{"compound": "InGaAsSb", "space_group": "Pmm2", "method": "r2SCAN", "volume [Å³ per atom]": 28.7}
{"compound": "CdSiAsCl", "space_group": "P3m1", "method": "LDA", "volume [Å³ per atom]": 24.0}
{"compound": "Ag4GeCS6", "space_group": "Cm", "method": "r2SCAN", "volume [Å³ per atom]": 22.5}
{"compound": "stishovite (SiO2)", "system": "+3% uniaxial strain along [100]", "method": "PBEsol", "volume [Å³ per atom]": 8.0, "measured": "unstrained SiO2 (P42/mnm): volume 7.77 Å³/atom (diffraction)"}
{"compound": "ordered Cd0.5Zn0.5O", "space_group": "R3m", "method": "PET-MAD-S 1.6+D3(BJ) (machine-learned potential)", "volume [Å³ per atom]": 13.7}
{"compound": "ordered Cd0.8Hg0.2Te", "space_group": "Imm2", "method": "r2SCAN", "volume [Å³ per atom]": 35.3}
{"compound": "Mn2AsP2", "space_group": "P63/mmc", "system": "+1.5% biaxial strain in the (11-20) plane", "method": "rev-vdW-DF2", "volume [Å³ per atom]": 13.2}
{"compound": "LiAlSn2P4", "space_group": "I-4", "system": "at 3 GPa", "method": "PBE+D3(BJ)", "volume [Å³ per atom]": 21.7}
{"compound": "In3Ga2AlSb6", "space_group": "Cm", "system": "-0.75% biaxial strain in the (001) plane", "method": "PBEsol", "volume [Å³ per atom]": 31.4}
{"compound": "HfTaSe4", "space_group": "P-3m1", "method": "rev-vdW-DF2", "volume [Å³ per atom]": 23.2}
{"compound": "Fe2Mo", "space_group": "P63/mmc", "method": "PBE", "remark": "doubtful", "volume [Å³ per atom]": 12.2}
{"compound": "B20 RuGe", "system": "at 3 GPa", "method": "CHGNet 0.3.0 (machine-learned potential)", "volume [Å³ per atom]": 14.2}
{"compound": "W4NS", "space_group": "I-4m2", "method": "PET-MAD-S 1.6 (machine-learned potential)", "volume [Å³ per atom]": 13.8}
{"compound": "CoNi2Pd", "space_group": "P2/m", "method": "SevenNet-l3i5 (machine-learned potential)", "volume [Å³ per atom]": 12.2}
{"compound": "AlB3N4", "space_group": "Amm2", "system": "at 1.5 GPa", "method": "rVV10", "volume [Å³ per atom]": 9.9}
{"compound": "Pb2SbI", "space_group": "P4/mmm", "method": "PET-MAD-S 1.6 (machine-learned potential)", "volume [Å³ per atom]": 35.2}
{"compound": "wurtzite InSb", "system": "+0.75% uniaxial strain along [1-100]", "method": "PET-OMAD-S (machine-learned potential)", "volume [Å³ per atom]": 34.7, "measured": "unstrained InSb (F-43m): volume 33.85 Å³/atom (diffraction)"}
{"compound": "ordered Sn0.125Ge0.875", "space_group": "R3", "system": "+2.4% biaxial strain in the (0001) plane", "method": "PBE", "volume [Å³ per atom]": 23.8}
{"compound": "ordered Sn0.9Si0.1", "space_group": "R3m", "method": "GFN1-xTB (tight binding)", "volume [Å³ per atom]": 32.9}
{"compound": "NiSb2", "space_group": "Pnnm", "system": "+1.6% biaxial strain in the (010) plane", "method": "PET-MAD-S 1.6 (machine-learned potential)", "volume [Å³ per atom]": 21.6, "measured": "unstrained NiSb2 (Pnnm): volume 19.00 Å³/atom (diffraction)"}
{"compound": "Ba2LaNbO6", "space_group": "C2/m", "system": "-2.4% biaxial strain in the (010) plane", "method": "r2SCAN", "volume [Å³ per atom]": 15.8, "measured": "unstrained Ba2LaNbO6 (C2/m): volume 15.61 Å³/atom (300 K, diffraction)"}
{"compound": "MgAl2CGe", "space_group": "P3m1", "system": "at 3 GPa", "method": "PET-MAD-S 1.6 (machine-learned potential)", "volume [Å³ per atom]": 14.9}
{"compound": "rock-salt AgF", "space_group": "Fm-3m", "method": "LDA", "volume [Å³ per atom]": 13.7, "measured": "volume 14.89 Å³/atom (diffraction)"}
{"compound": "CaPbTi2O6", "space_group": "P4mm", "system": "at 7.5 GPa", "method": "PBE", "volume [Å³ per atom]": 11.8}